DFT results

In1 Se1, 2D slab, in-plane uniaxial ε = +2.4%, ⊥ shortest lattice translation / PBE0@PBE / theoretical minimum direct energy gap 2.655 eV
ceria (CeO2) in Fm-3m / PBE / theoretical minimum direct energy gap 1.896 eV [experimental value: smallest direct gap 3.37 eV (fluorite, powder, diffuse reflectance)]
CuBr in P63mc / GFN1-xTB (tight binding) / theoretical minimum direct energy gap 2.211 eV [experimental value: CuBr (cubic, F-43m): band gap 2.94 eV (300 K, direct)]
demicheleite-(Cl) (BiSCl) / PBE0@PBE / theoretical minimum direct energy gap 3.192 eV [experimental value: band gap 1.9 eV (powder)]
ordered CdS0.25Se0.25Te0.5 in P3m1, uniaxial strain ∥ [0001]: -2% / optB88-vdW (remark: doubtful: the gap is so narrow that the bands may be crossed or inverted) / theoretical minimum direct energy gap 0.125 eV
In1 S1, 2D slab, in-plane uniaxial ε = -1.6%, ⊥ shortest lattice translation / r2SCAN+D4 / theoretical minimum direct energy gap 2.314 eV
As1 Au1 Cs2 F6 in Fm-3m / PBE / theoretical minimum direct energy gap 1.514 eV
AlNbO4 in P-4m2 / GW (G₀W₀@PBE) / theoretical minimum direct energy gap 3.482 eV
ordered HfGe0.5Si0.5O4 in I-4m2, in the Hf2SnSiO8 lattice / PBE0@PBE / theoretical minimum direct energy gap 6.919 eV
Bi2Al4O9 in Pbam, +2% uniaxial strain along [010] / r2SCAN0+D4 / theoretical minimum direct energy gap 5.073 eV
In1 N2 Y1 in R-3m, in the ScInN2 lattice / SCAN / theoretical minimum direct energy gap 3.263 eV
cubic diamond (C) / vdW-DF2 / theoretical minimum direct energy gap 5.672 eV [experimental value: smallest direct gap 7.12 eV (diamond, natural diamond, onset of direct absorption, optical absorption)]
CsLi2Sb in Fm-3m / GW (G₀W₀@LDA) / theoretical minimum direct energy gap 1.750 eV
B1 In1 N2 in R3, 2.5 GPa / r2SCAN+D3(BJ) / theoretical minimum direct energy gap 0.520 eV
NaCl-type BaTe, uniaxial strain ∥ [001]: +3.6% / GW (G₀W₀@PBE) / theoretical minimum direct energy gap 2.892 eV
tetragonal HfO2 / WC / theoretical minimum direct energy gap 4.633 eV [experimental value: HfO2 (phase not stated): smallest direct gap 5.9 eV]
Ca1 F1 Mg1 N1 in I-4m2 / HSE06@PBE / theoretical minimum direct energy gap 2.198 eV
S1 Te1 W1 in P63mc / GW (G₀W₀@PBE) / theoretical minimum direct energy gap 1.841 eV
cubic perovskite CsHgF3 in Pm-3m, +1.2% biaxial strain in the (001) plane / HSE06@PBE / theoretical minimum direct energy gap 4.924 eV
Al1 B1 N2 in P-6m2 / LDA / theoretical minimum direct energy gap 2.532 eV
Mg1 Pb1 S2 in R3m / PBE0@PBE / theoretical minimum direct energy gap 3.046 eV
hexagonal ZnSe, biaxial ε_∥ = -2.4%, (10-10) plane / HSE06@PBE / theoretical minimum direct energy gap 2.229 eV [experimental value: unstrained ZnSe (wurtzite, P63mc): band gap 2.8 eV (0 K, direct)]
H2 Na2 O1 Se1 in Pm / HSEsol / theoretical minimum direct energy gap 3.873 eV
Hf1 Li2 O6 W1 in R3, in the Li2TiWO6 lattice / vdW-DF-cx / theoretical minimum direct energy gap 3.325 eV